Calculated properties

LiTlO2 (I41/amd) was studied in DFT-r2SCAN, where its formation energy equals -1.24 eV/atom.
Within DFT-r2SCAN, Ba2BiO6Tl (Fm-3m) is found to have a formation energy of -1.84 eV/atom.
Within DFT-r2SCAN, Al2Sn2Sr3 (Immm) is found to have a formation energy of -0.62 eV/atom.
Ba2PdH4 (P3m1) was studied in r2SCANh, where its formation energy equals -0.48 eV/atom.
Within DFT-HSE06, AgCs2Sb (Cmcm) is found to have a formation energy of -0.46 eV/atom.
Within r2SCAN+D4, Bi2Cu3I3Te3 (P31m) is found to have a formation energy of -0.19 eV/atom.
CsLaFeO3 (P63/mmc) was studied in r2SCAN+U, where its formation energy equals -2.42 eV/atom.
Within DFT-PBE, AgFe2O6V (I212121) is found to have a formation energy of -1.46 eV/atom.
Br4Cl2Cs3Rb3 (C2/m) was studied in DFT-PBE, where its formation energy equals -1.85 eV/atom.
CsMg4Sn2 (R-3m) was studied in DFT-r2SCAN, where its formation energy equals -0.22 eV/atom.
B4Ir4Y (P42/n) was studied in DFT-PBE, where its formation energy equals -0.56 eV/atom.
I5Mn4Sb (P-1) was studied in r2SCAN+U, where its formation energy equals -0.64 eV/atom.
Li2AlRhO4 (C2/m) was studied in DFT-r2SCAN, where its formation energy equals -2.19 eV/atom.
Within r2SCAN+rVV10, N16Se3Si8W4 (P-1) is found to have a formation energy of -1.04 eV/atom.
BrF3Pb2 (P31m) was studied in DFT-PBE, where its formation energy equals -1.99 eV/atom.
Cd2Na2O3 (I41md) was studied in DFT-PBE, where its formation energy equals -1.17 eV/atom.
BPt2Y (P6222) (treated as non-magnetic) was studied in DFT-PBE, where its formation energy equals -1.02 eV/atom.
Within DFT-r2SCAN, ScNiSi2 (Pnma) is found to have a formation energy of -0.68 eV/atom.
Within DFT-r2SCAN, Al5CoFe (Cm) is found to have a formation energy of -0.27 eV/atom.
B3CMn4 (Pm) was studied in DFT-PBE, where its formation energy equals -0.27 eV/atom.
Ir3Pa3Sb4 (I-43d) was studied in DFT-r2SCAN, where its formation energy equals -0.90 eV/atom.
Experimentally, O2Re (phase not stated) has a formation enthalpy of -423 kJ/mol (298 K). Within DFT-PBE, O2Re (I4/mcm) is found to have a formation energy of -0.47 eV/atom.
IrSCl (R3m) was studied in r2SCAN+rVV10, where its formation energy equals -0.58 eV/atom.
Br4ClSb (P-1) was studied in r2SCAN+D4, where its formation energy equals -0.52 eV/atom.
O5U2 (C2/m) was studied in r2SCAN+U, where its formation energy equals -3.40 eV/atom.
Na2AgPO4 (I-4) was studied in DFT-r2SCAN, where its formation energy equals -1.96 eV/atom.
Fe8N7 (R-3m) was studied in DFT-r2SCAN, where its formation energy equals 0.00 eV/atom.
Within DFT-r2SCAN, CuK6O8Si2 (P-1) is found to have a formation energy of -2.19 eV/atom.
When O3SrTi (perovskite, Pm-3m) is measured, the formation enthalpy is -1653 kJ/mol (galvanic cell measurements). O3SrTi (R-3) was studied in r2SCAN+rVV10, where its formation energy equals -3.38 eV/atom.
B5Be2GdO11 (Pna21) was studied in DFT-r2SCAN, where its formation energy equals -2.87 eV/atom.
Within DFT-r2SCAN, H2O2Si (P4332) is found to have a formation energy of -1.80 eV/atom.
BrCs3Te (Cmcm) was studied in r2SCAN+rVV10, where its formation energy equals -1.51 eV/atom.